{"formula": "InGaAl₂S₅O", "sg": "P1", "xc": "DFT-PBEsol", "remark": "doubtful", "hole effective mass (harmonic mean over directions) [m_e]": 1.038}
{"formula": "FeIrNi₂", "sg": "Pmm2", "xc": "DFT-PBE", "spin polarisation near the Fermi level [%]": -1.16, "largest local magnetic moment (spin contribution) [μB]": 2.930}
{"formula": "Ta₄SnSe₁₀", "sg": "R3m", "case": "+2.4% biaxial strain in the (0001) plane", "xc": "PBE+D3(BJ)", "volume [Å^3/atom]": 22.6}
{"formula": "Mg₃Y₂As₄", "sg": "P4̄3m", "xc": "DFT (LDA)", "calculated direct band gap [eV]": 1.634}
{"formula": "hexagonal BN", "case": "+0.75% biaxial strain in the (0001) plane", "measured": "unstrained BN (hexagonal, P63/mmc): band gap 6.0 eV (direct)", "xc": "HSE06@PBE", "calculated E_g [eV]": 4.75}
{"formula": "InSn₅", "sg": "F222", "case": "+2% biaxial strain in the (001) plane", "xc": "DFT-PBE", "electronic density of states near the Fermi level (within about 0.2 eV) [states/eV per atom]": 0.527, "E(ε) − E(0) [meV per atom]": 5.086, "average in-plane stress (σ_xx + σ_yy)/2 (tensile > 0) [GPa]": 1.386}
{"formula": "LuTaS2", "sg": "R-3m", "xc": "DFT-PBE", "volume [Å^3/atom]": 17.5}
{"formula": "TiPtSi₂", "sg": "Pmn2₁", "xc": "MACE-MPA-0 (machine-learned potential)", "wavenumber of the lowest-lying optical phonon at the Brillouin zone centre (negative if imaginary) [cm⁻¹]": 64.82}
{"formula": "Ti₄Pt₃NiGe₄", "sg": "R3m", "xc": "optB88-vdW", "electron effective mass m* [m_e]": 2.31}
{"formula": "Te-I", "case": "+0.8% uniaxial strain along [11-20]", "xc": "PBE+D3(BJ)", "E(ε) − E(0) [meV per atom]": 0.181, "stress along the uniaxial loading direction (positive for tension) [GPa]": 0.238}
{"formula": "CsCl-type PdLi", "case": "+2% biaxial strain in the (001) plane, other dimensions held", "xc": "PET-OMAD-S (machine-learned potential)", "remark": "without LO-TO splitting", "highest phonon wavenumber at q = 0 (without LO–TO splitting) [cm⁻¹]": 370}
{"formula": "Sn3SiC4", "sg": "P-43m", "case": "+1.5% biaxial strain in the (001) plane", "xc": "DFT-PBEsol", "remark": "without LO-TO splitting", "highest phonon wavenumber at q = 0 (without LO–TO splitting) [cm⁻¹]": 675}
{"formula": "Ge₂N₂O", "sg": "Cmc2₁", "case": "-1.6% biaxial strain in the (001) plane", "xc": "DFT-PBEsol", "E(ε) − E(0) [meV per atom]": 4.630, "average in-plane stress (σ_xx + σ_yy)/2 (tensile > 0) [GPa]": -3.067}
{"formula": "high-temperature V₃O₅", "case": "-3% biaxial strain in the (001) plane", "measured": "V3O5 (P2/c): ordered moment 1.28 μB (for V, the largest among four V sites, at 1.5 K, by neutron diffraction, on a powder)", "xc": "DFT-PBEsol", "electronic density of states near the Fermi level (within about 0.4 eV) [states/eV per atom]": 0.674, "spin polarisation near the Fermi level [%]": 60.72, "largest local magnetic moment (spin contribution) [μB]": 1.450, "average in-plane stress (σ_xx + σ_yy)/2 (tensile > 0) [GPa]": -7.541}
{"formula": "cubic LaAlO3", "sg": "Pm-3m", "case": "-1% biaxial strain in the (111) plane", "xc": "DFT-PBEsol", "E(ε) − E(0) [meV per atom]": 3.258, "average in-plane stress (σ_xx + σ_yy)/2 (tensile > 0) [GPa]": -4.931}
{"formula": "SnCdSe₂", "sg": "R3m", "xc": "DFT-PBEsol", "volume [Å^3/atom]": 32.2}
{"formula": "TaMo3S6Se2", "sg": "Imm2", "case": "-2% uniaxial strain along [100]", "xc": "PBE+D3(BJ)", "volume [Å^3/atom]": 18.0}
{"formula": "CuCrO3", "sg": "Cc", "xc": "DFT-r2SCAN", "net magnetic moment μ [μ_B/atom]": 0.60}
{"formula": "LaYS3", "sg": "P3m1", "xc": "DFT-PBEsol", "a-axis lattice constant [Å]": 4.490, "lattice parameter c [Å]": 6.871, "theoretical density [g/cm^3]": 4.485, "average nearest-neighbour interatomic distance [Å]": 2.760}
{"formula": "SrSnRhO₄", "sg": "I4mm", "xc": "DFT-PBEsol", "calculated E_g [eV]": 0.00}
{"formula": "LaScB₂S₆", "sg": "R3̄", "case": "on the lattice of LuScB2S6", "xc": "DFT-PBEsol", "electron effective mass m* [m_e]": 0.77}
{"formula": "TiTaSi₄", "sg": "Amm2", "xc": "DFT-PBE", "volume [Å^3/atom]": 14.7}
{"formula": "BaSrTi2O6", "sg": "P4/mmm", "xc": "DFT-PBE", "theoretical density [g/cm^3]": 5.457, "average nearest-neighbour interatomic distance [Å]": 2.146, "a-axis lattice constant [Å]": 3.988, "lattice parameter c [Å]": 7.972, "average nearest-neighbor distance at the 6-coordinate Ti site [Å]": 1.994}
{"formula": "PdNi₆", "sg": "Immm", "xc": "PET-OMat-S (machine-learned potential)", "wavenumber of the lowest-lying optical phonon at the Brillouin zone centre (negative if imaginary) [cm⁻¹]": 85.54}
{"formula": "ZnSe", "sg": "P6₃mc", "case": "on the lattice of ZnS", "measured": "unstrained ZnSe (cubic, F-43m): band gap 2.67 eV (300 K)", "xc": "HSE06@PBE", "calculated direct band gap [eV]": 3.203}
{"formula": "WMoS₂Te₂", "sg": "P3m1", "case": "+4.5% biaxial strain in the (0001) plane, other dimensions held", "xc": "PET-OMat-S+D3(BJ) (machine-learned potential)", "E(ε) − E(0) [meV per atom]": 55.40, "average in-plane stress (σ_xx + σ_yy)/2 (tensile > 0) [GPa]": 8.719}
{"formula": "ZnGe2SnO5", "sg": "P3m1", "xc": "r²SCAN+rVV10", "incompressibility [GPa]": 56}
{"formula": "ReMoO₆", "sg": "P4/mmm", "xc": "MS2", "electronic density of states near the Fermi level (within about 0.2 eV) [states/eV per atom]": 0.159}
{"formula": "NiAgCu₂", "sg": "R3m", "case": "-1% uniaxial strain along [0001]", "xc": "DFT-PBE", "volume [Å^3/atom]": 13.2}
{"formula": "Ga₂NSb", "sg": "P3m1", "xc": "revTPSS", "electronic density of states near the Fermi level (within about 0.4 eV) [states/eV per atom]": 0.321}
{"formula": "Sn5C4Ge", "sg": "R3m", "xc": "DFT-PBEsol", "electronic density of states near the Fermi level (within about 0.2 eV) [states/eV per atom]": 0.314}
{"formula": "InAuS₃", "sg": "Cc", "xc": "HSE06@PBE", "calculated direct band gap [eV]": 2.420}